AlCaSi (space group No. 109) / r2SCAN / volume 22.0 Å³/atom
TcCoSr2O6 (space group No. 2) / r²SCAN+U / volume 12.2 Å³/atom
ordered Sr0.5Ca0.5CO3 (space group No. 4) / r2SCAN / volume 13.2 Å³/atom [measured: Sr0.5Ca0.5CO3 (Pmc21): volume = 12.24 Å³/atom (diffraction)]
CoBr2 (cobalt bromide) (space group No. 164) / r²SCAN+rVV10 / volume 24.2 Å³/atom
Zr5Ge3B (space group P63/mcm) / r2SCAN / volume 18.0 Å³/atom
FeMnF6 (space group No. 13) / r²SCAN+U / volume 12.6 Å³/atom
VMn4P4 (space group I4/m) / PBEsol / volume 12.3 Å³/atom
Be2RbCsO3 (space group No. 12) / r²SCAN+rVV10 / volume 17.1 Å³/atom
NaPS3 (space group No. 8) / HSE06 / volume 22.8 Å³/atom
BiBaF6 (space group No. 67) / PBEsol / volume 16.1 Å³/atom
NaNbO3 (space group Pnma) / PBE / volume 12.5 Å³/atom [measured: NaNbO3 (Pbcm): volume = 11.88 Å³/atom (diffraction)]
SrMg4Se5 (space group R-3m) / r2SCAN / volume 22.4 Å³/atom
Co2PaSi2 (space group No. 139) / PBE / volume 14.8 Å³/atom
GdRuOs (space group Imma) / r2SCAN / volume 18.1 Å³/atom
KRuO3 (space group R-3) / r2SCAN / volume 14.5 Å³/atom
LuLiSe2 (space group No. 166) / r2SCAN / volume 22.3 Å³/atom
ordered Na0.5Li0.5BF4 (space group No. 46) / r²SCAN0 / volume 11.1 Å³/atom
ReZrSi (space group No. 189) / r2SCAN / volume 16.0 Å³/atom
AlKGeO4 (space group No. 9) / PBE / volume 15.8 Å³/atom
Y4RuCd (space group F-43m) / r2SCAN / volume 26.3 Å³/atom
CuCr2O4 (space group I41/amd) / r²SCAN+rVV10 / volume 9.9 Å³/atom [measured: volume = 10.10 Å³/atom (293 K, diffraction)]
CoHf6Sb2 (space group No. 189) / r2SCAN / volume 20.4 Å³/atom
Ta3GaRb2O10 (space group No. 8) / r2SCAN / volume 15.2 Å³/atom
KNi3Br7 (space group R3) / r²SCAN+rVV10 / volume 24.8 Å³/atom